Calculated properties

| Formula | Space group | System | experiment | Functional | Remark | Result |
|---|---|---|---|---|---|---|
| beta-SeO2 | Pmc21 | Ag substituting for Se (site 2 of 2), 1 in 8 | - | r2SCAN+rVV10 | - | net spin magnetic moment per cell 1 μ_B; highest spin moment of any atom 0.476 μ_B |
| ordered Hf0.75Ti0.25SeTe | P3m1, trigonal | Ta_Hf center (next to 3 Se and 3 Te), 1 in 9 | - | rVV10 | - | density of states within about 0.4 eV of the Fermi energy 0.424 states/eV per atom |
| In4NPAs2 | Pm, monoclinic | Sb_P center, 1 in 4 | - | DFT (r2SCAN) | - | substitutional energy 0.92 eV |
| Mg3Y3Rh2Zn(10-10) surface | P-62m, hexagonal | 6.4 Å film | - | DFT (r2SCAN) | - | mean nearest-neighbor separation 2.721 angstrom; z_max − z_min of the slab's atomic positions 5.176 angstrom; shortest interatomic distance 2.667 angstrom |
| Ca3Ir2Si4 | C2/m | Sr substituting for Ca (8-fold site), 1 in 9 | - | DFT (PBEsol) | - | density of states within about 0.4 eV of the Fermi energy 0.418 states/eV per atom |
| anti-CdI2-type dititanium oxide | P-3m1, trigonal | F_O center, 1 in 9 | - | DFT (r2SCAN) | - | density of states within about 0.4 eV of the Fermi energy 0.407 states/eV per atom |
| Mo3ReS4Se4 | P3m1, trigonal | I_Se center (site 3 of 4), 1 in 12 | - | HSE06+D3(BJ) | - | substitutional energy 1.72 eV |
| niobium monosulfide | P-3m1, trigonal | Na_Nb center, 1 in 18 | - | r2SCAN+D3(BJ)-ATM+SOC | - | density of states within about 0.4 eV of the Fermi energy 0.546 states/eV per atom |
| Ag2PO4 | Fddd | (001) surface, 5.9 Å film | - | DFT (PBEsol) | - | surface formation energy 0.59 J/m^2 |
| Co2AuCuSn4(10-10) surface | P-3m1, trigonal | 3.5 Å film | - | DFT (r2SCAN) | - | density of states within about 0.2 eV of the Fermi energy 0.511 states/eV per atom; DOS spin polarization near E_F 5.77 %; highest spin moment of any atom 1.935 μ_B |
| ordered Ca2Sn0.5Ge0.5Te3 | C2/m, monoclinic | - | - | DFT (PBEsol) | doubtful | electron effective mass m* 0.12 mₑ |
| double perovskite strontium aluminum tantalate | Fm-3m, cubic | Zn_Al center, 1 in 4 | - | DFT (r2SCAN) | doubtful | net spin magnetic moment per cell 1 μ_B |
| Ti4NbGe3 | I4/mcm | (100) surface, 10.0 Å film | - | DFT (r2SCAN) | - | density of states within about 0.2 eV of the Fermi energy 0.921 states/eV per atom |
| Sc12TiIn3 | P4/mmm, tetragonal | Mg_In center (site 1 of 2), 1 in 6 | - | vdW-DF3-opt2 | doubtful: it includes the strain energy of another functional's geometry | substitutional energy 1.31 eV |
| ScTiIr | - | (001) slab, about 8 Å thick (on the ordered crystal's own axes) | - | DFT (PBEsol) | - | length of lattice vector a 4.276 angstrom; b lattice parameter 6.463 angstrom; mean nearest-neighbor separation 2.512 angstrom; thickness between the outermost atoms 6.471 angstrom |
| MgZnIn2Si2N6 | P1 | - | - | PET-MAD-S 1.6 (machine-learned potential) | - | Voigt–Reuss–Hill shear modulus 89.77 GPa; VRH-averaged elastic modulus E 228.6 GPa; ω_max(Γ) of the simulation cell 880.6 cm⁻¹; alloy formation enthalpy from the Cc parent compounds ZnInSiN3 and MgInSiN3 1.552 meV atom⁻¹; polycrystalline Poisson's ratio ν (Hill average) 0.273; longitudinal sound velocity v_l (polycrystalline) 7.356 km/s |
| Y3Ag3Si2Ge(10-10) surface | P-62m, hexagonal | 6.0 Å film | - | MACE-MPA-0 (machine-learned potential) | - | surface formation energy 1.41 J/m^2 |
| CaScAuTe3(100) surface | P2_1/m, monoclinic | 7.8 Å film | - | DFT (r2SCAN) | - | calculated band gap 0.00 eV |
| BaRh2F12 | P-1 | sheet, 1 layer | - | rVV10 | - | highest spin moment of any atom 1.002 μ_B |
| Nb3Au | P4/mmm, tetragonal | - | Nb3Au (phase not stated): band gap = 0 eV (a metal, no gap) | HISS | - | calculated band gap 0.00 eV |
| lead zirconate(110) surface | P2_1/c, monoclinic | 8.7 Å film | - | DFT (PBEsol) | - | conduction band minimum below the vacuum level 2.83 eV |
| Ga2AlN3 | Cc, monoclinic | neutral V_N center (site 1 of 3), 36-atom cell | Ga2AlN3 (alloy, P63mc): band gap = 4.09 eV (film, photoluminescence peak) | hybrid DFT (HSE06) | - | calculated maximum gap around the Fermi energy 3.051 eV; calculated HOMO-LUMO energy gap ΔE_HL 0.000 eV |
| L12 Pt3In(311) surface | - | 6.0 Å film | - | DFT (r2SCAN) | - | mean nearest-neighbor separation 2.703 angstrom; z_max − z_min of the slab's atomic positions 4.912 angstrom; shortest interatomic distance 2.658 angstrom |
| PdGaO2 | R-3m | (11-20) surface, 13.2 Å film | - | hybrid DFT (HSE06) | doubtful: it includes the strain energy of another functional's geometry | surface formation energy 1.23 J/m^2 |
| Mg3LuSc2N3O3 | C2/m | - | - | DFT (r2SCAN) | - | polycrystalline transverse sound velocity 5.125 km/s; elastic Debye temperature θ_D 756.5 K |
| Al3PAs2(010) surface | Cmc2_1, orthorhombic | 10.3 Å film | - | SevenNet-0 (machine-learned potential) | - | surface formation energy 0.61 J/m^2 |
| β-bismuth tantalate | - | - | band gap = 2.77 eV (powder, UV-visible diffuse reflectance) | r2SCANh | - | calculated maximum gap around the Fermi energy 4.152 eV; calculated HOMO-LUMO energy gap ΔE_HL 4.152 eV |
| WAl5 | P6_322, hexagonal | Pb_Al center (site 1 of 3), 1 in 40 | - | hybrid DFT (HSE06) | doubtful: it includes the strain energy of another functional's geometry | substitutional energy 2.68 eV |
| Sr3CaN2H2 | R-3m | - | - | DFT (PBEsol) | - | incompressibility 50 GPa |
| K2Li2ZrTe4 | C2, monoclinic | Y_Zr center, 1 in 4 | - | r2SCAN+rVV10 | doubtful: it includes the strain energy of another functional's geometry | substitutional energy 0.23 eV |
| AgBrCl | - | neutral V_Br center in a sheet, 36-atom cell, from the pure elements | - | PET-OMat-S (machine-learned potential) | - | formation energy 0.63 eV |
| Cr3Si-type V3Pt | - | W_Pt center, 1 in 8 | - | DFT (PBEsol) | - | substitutional energy 1.21 eV |